[r2SCAN] YMn₂Sn₂ (I4/mmm) (remark: not the ground state; doubtful): average volume per atom = 22.5 Å³/atom
[PBEsol] ZnPb₂S₂Se (C2) (remark: doubtful): unit-cell parameter b = 4.504 Å
[SG4] CdSn₃Zn₂O₆ (Cmm2): N(E) within ~0.4 eV of EF = 0.148 states/eV per atom
[EAM (force field)] TaCo₈ (I4/mmm): elastic stiffness constant C44 = 102.5 GPa, polycrystalline Poisson's ratio ν (Hill average) = 0.339, speed of sound (longitudinal, polycrystalline) = 5.200 km s⁻¹, transverse acoustic velocity vT in polycrystalline form = 2.566 km s⁻¹, Debye characteristic temperature from elastic data = 377.1 K
[r2SCANh] β-oxygen (O): largest atomic spin magnetic moment = 0.840 μ_B
[HSEsol] La2NiSb (Pnma), -1% uniaxial strain along [001]: N(E) within ~0.4 eV of EF = 0.585 states/eV per atom, strain energy per atom = 0.431 meV per atom, uniaxial normal stress (compression negative) = -0.545 GPa
[LDA] BaP (P6̄m2): average volume per atom = 31.6 Å³/atom
[PET-OMat-S (machine-learned potential)] ZnV2O6 (C2), -1% uniaxial strain along [100]: average volume per atom = 14.4 Å³/atom; vs measured: unstrained ZnV2O6 (C2): volume = 11.07 Å³/atom (diffraction)